Ba₂SrWO₆ (R-3) was studied in PBEsol, where its calculated minimum direct band gap equals 3.026 eV. Within r²SCAN, Ba₃CaTe₄ (P4/mmm) is found to have a CBM effective mass of 0.39 m_e. Within HSEsol, MgPt (P4/mmm) is found to have a calculated electronic band gap of 0.00 eV. Within HSE06, ScAgAu (I4mm) is found to have a softest optical mode frequency at q = 0 (negative if unstable) of 110.9 cm-1. Within r2SCAN+rVV10, Sn₃SSe₅ (R3) is found to have a calculated minimum direct band gap of 1.159 eV. When Sn3SSe5 (alloy, P-3m1) is measured, the optical gap is 1.41 eV (300 K, piezoreflectance). ZrTa2C3 (Immm) was studied in MS2, where its DOS near EF (about ±0.2 eV) equals 0.285 states/eV per atom. Within HSE06, Cd₄S₃O (P-43m) (remark: doubtful: it includes the strain energy of another functional's geometry) is found to have an energy relative to the composition-weighted average of CdS and CdO in their F-43m forms of 44.54 meV per atom. Within HSE06, CoPtSi₄ (P4/mmm) (remark: doubtful: the cell and its end members may not have kept one structure) is found to have an energy relative to the composition-weighted average of CoSi₂ and PtSi₂ in their Fm-3m forms of -19.86 meV per atom. ZrWFe₂ (P4/mmm) was studied in r²SCAN, where its calculated electronic band gap equals 0.00 eV. ZrHf₃Al₂C₂ (P3m1) (keeping the ZrNb₃Al₂C₂ lattice) was studied in LDA, where its DOS near EF (about ±0.2 eV) equals 0.388 states/eV per atom. Y₆WO₁₂ (R-3) was studied in HSE06, where its highest Gamma-point phonon wavenumber of the calculated cell equals 816.6 cm-1. Within GW (G0W0@r2SCAN), hexagonal BaBr₂ (+3% uniaxial deformation along [1-100]) is found to have a calculated minimum direct band gap of 6.008 eV. Within rSCAN, Ta₄W₅ (P-3m1) (remark: doubtful: it includes the strain energy of another functional's geometry) is found to have a formation energy from the elements of -0.11 eV/atom. Within HSE06, BaLi₃ (Pmmm) is found to have a DOS near EF (about ±0.2 eV) of 0.640 states/eV per atom and an avg. Fermi velocity vF of 3.985 10⁵ m/s. Within SevenNet-0 (machine-learned potential), GaAsO₄ (I4₁/amd) is found to have a formation energy from the elements of -1.32 eV/atom. Experiment gives GaAsO4 (P3121) a formation enthalpy of -240.6 kcal/mol (298 K). pyrite-type SiO2 (Pa-3) (at 1.5 GPa) was studied in AM05, where its softest optical mode frequency at q = 0 (negative if unstable) equals 321.6 cm-1, its one-third of the trace of the high-frequency dielectric tensor equals 4.012, its zero-frequency electronic refractive index (directional average) equals 2.003 and its birefringence Δn (ne − no) equals 0.000. Experimentally, SiO2 (amorphous, fused silica) at ambient pressure has a refractive index of 1.484 (at 313.2 nm). Experimentally, SiO2 (phase not stated) at ambient pressure has an electronic permittivity of 2.3 (from n squared). Experimentally, SiO2 (quartz, P3121) at ambient pressure has a size of the birefringence of 0.009 (amethyst quartz). Within r2SCAN+rVV10, ZrNi₂Si₂ (I4/mmm) (uniaxial [001] strain of +1.5%, laterally clamped) is found to have a DOS near EF (about ±0.2 eV) of 0.566 states/eV per atom, an E(ε) − E(0) of 2.657 meV per atom and a σ_uniaxial (tensile > 0) of 4.247 GPa. Within LDA, MnCoNi₁₀ (C2/m) (remark: doubtful: it includes the strain energy of another functional's geometry) is found to have a formation energy from the elements of 0.01 eV/atom. Within r²SCAN, Au₆TeSe₆ (R-3m) is found to have a softest optical mode frequency at q = 0 (negative if unstable) of -39.39 cm-1. MgB2GeO6 (R-3) was studied in MACE-MPA-0 (machine-learned potential), where its single-crystal elastic constant C44 equals 70.29 GPa, its polycrystalline Poisson's ratio ν (Hill average) equals 0.237, its aggregate compressional wave velocity VP equals 8.630 km s⁻¹, its vt (polycrystal) equals 5.066 km s⁻¹ and its elastic-constant Debye temperature TD equals 803.3 K. Within optB86b-vdW, SrAuZn₃ (I4mm) is found to have a DOS near EF (about ±0.2 eV) of 0.511 states/eV per atom. Within r²SCAN, Mg₂ZrTiO₆ (C2/m) is found to have a formation energy from the elements of -3.18 eV/atom. Within PBEsol, Cu₂SiS₂Se (Imm2) (remark: without LO-TO splitting) is found to have a highest phonon wavenumber at q = 0 (without LO–TO splitting) of 531 cm-1. Within PBEsol, Ta6Nb (R-3) is found to have a compression modulus of 205 GPa.